Computed values

With DFT (PBE), we obtain for a 2D slab of 2H-MoTe2 (P6_3/mmc, hexagonal) (2-layer stack) an ionization potential (IP) of 4.82 eV. Measurements on MoTe2 (P63/mmc) find an ionisation energy of 4.9 eV ((0001) face, photoemission).
With DFT (PBEsol), we obtain for the (100) surface of Ga2Al2P3Cl3 (C2) (10.2 Å film) an ionization potential (IP) of 5.51 eV.
Calculations on the (11-20) surface of InGaPAs (R3m) (4.1 Å film) with DFT (PBE) yield an ionization potential (IP) of 5.37 eV.
With SCAN, we obtain for the (11-20) face of ZnCdNBr (R3m, rhombohedral) (film 5.2 angstroms in thickness) an ionization potential (IP) of 5.17 eV.
With r²SCAN+D4, we obtain for the (010) surface of AuAlAsBr (Cc) (13.7 Å film) an ionization potential (IP) of 5.50 eV.
Calculations on the (010) face of ZrHfO4 (Cmmm, orthorhombic) (film 13.8 angstroms in thickness) with DFT (PBE) yield an ionization potential (IP) of 7.36 eV.
Calculations on a 2D slab of delta-GaSe (P6_3mc, hexagonal) (3-layer stack) with DFT (LDA) yield an ionization potential (IP) of 5.32 eV. In experiments on GaSe (P-6m2), the ionisation energy is 5.4 eV (ultraviolet photoemission in ultrahigh vacuum).
Calculations on a (11-20) film of AlN (about 8 Å thick) with DFT (PBEsol) yield an ionization potential (IP) of 5.71 eV.
With hybrid DFT (HSE06), we obtain for a neutral S antisite on the Zr site in a sheet of ZrS2 (with -0.75% equibiaxial in-plane strain applied to a 36-atom cell) (remark: doubtful) an ionization potential (IP) of 7.04 eV.
Calculations on the (11-20) surface of w-BN (P63mc) (8.9 Å film) with WC yield an ionization potential (IP) of 6.69 eV.
Calculations on the (110) face of LiI (Fm-3m, cubic) (film 4.3 angstroms in thickness) with DFT (PBE) yield an ionization potential (IP) of 6.11 eV. Measurements on LiI (Fm-3m) find an ionisation energy of 7.3 eV (photoemission threshold).
Calculations on a sheet of MoSSe (P-3m1) (2 layers) with LDA+SOC yield an ionization potential (IP) of 6.02 eV.
Calculations on the (11-20) face of ScLiS2 (R-3m, rhombohedral) (film 7.4 angstroms in thickness) with optB88-vdW yield an ionization potential (IP) of 5.55 eV.
With HSE06@PBE, we obtain for the (110) face of HfSiO4 (I4_1/amd, tetragonal) (film 11.7 angstroms in thickness) an ionization potential (IP) of 9.18 eV.
Calculations on a 2D slab of B3P2N (Cmcm, orthorhombic) (1 layer thick) with hybrid DFT (HSE06) yield an ionization potential (IP) of 4.70 eV.
With PBE+D3(BJ), we obtain for the (11-20) face of CuPt-ordered In2SbAs (film 9.1 angstroms in thickness) an ionization potential (IP) of 4.73 eV.
Calculations on a (100)-oriented film of ZnMgF4 (approximately 13 Å in thickness, {110}-oriented in the parent tetragonal frame, hydrogen in place of the outermost fluorine) with DFT (PBE) yield an ionization potential (IP) of 6.20 eV.
Calculations on a 2D slab of Mo2WS3Se3 (Cm, monoclinic) (1 layer thick) with LAK (remark: doubtful) yield an ionization potential (IP) of 5.60 eV.
Calculations on a 2D slab of ZrSe2 (P6_3/mmc, hexagonal) (1 layer thick) with DFT (LDA) yield an ionization potential (IP) of 6.52 eV. Experimentally, ZrSe2 (P-3m1) has an ionisation energy of 6.12 eV (single crystal, (001) face, photoemission).
Calculations on the (110) face of NiCs2O2 (I4/mmm, tetragonal) (film 6.2 angstroms in thickness) with DFT (PBEsol) yield an ionization potential (IP) of 3.54 eV.
With HSE03, we obtain for a 2D slab of Ga2SeS an ionization potential (IP) of 6.40 eV.
With DFT (PBE), we obtain for the (11-20) face of AlGaIn2P4 (P3m1, trigonal) (film 10.1 angstroms in thickness) an ionization potential (IP) of 5.41 eV.
With PBE+D3, we obtain for the (010) surface of Ga2AlAs3 (Imm2) (18.3 Å film) an ionization potential (IP) of 5.05 eV.
Calculations on the (010) face of Ti2N2O (Cmc2_1, orthorhombic) (film 6.0 angstroms in thickness) with DFT (PBEsol) yield an ionization potential (IP) of 4.82 eV.
With HSE06@PBE, we obtain for a sheet of InS (P63/mmc) (3 layers) an ionization potential (IP) of 6.44 eV.
Calculations on a sheet of Sn3GeS8 (P2/m) (2 layers) with PBE0@PBE yield an ionization potential (IP) of 7.55 eV.
With revTPSS, we obtain for the (0001) face of Si3As3N (P6_3/m, hexagonal) (film 9.6 angstroms in thickness) an ionization potential (IP) of 5.26 eV.
Calculations on a sheet of Al2TeSe (R3m) (2 layers) with PBE+D3(BJ) (remark: doubtful) yield an ionization potential (IP) of 5.37 eV.
Calculations on the neutral Te vacancy (next to 2 Bi and 1 Sb) in a sheet of BiSbTe3 (20-atom supercell) with DFT (PBEsol) (remark: doubtful) yield an ionization potential (IP) of 4.82 eV.
Calculations on a sheet of BiSb3Te6 (Pm) (1 layer) with PBE+D3(BJ) yield an ionization potential (IP) of 5.01 eV.
Calculations on a 2D slab of Sc4Se3Te3 with hybrid DFT (HSE06) yield an ionization potential (IP) of 5.97 eV.
Calculations on the (100) surface of ZrO2 (P42/nmc) (5.4 Å film) with PW91 yield an ionization potential (IP) of 4.60 eV.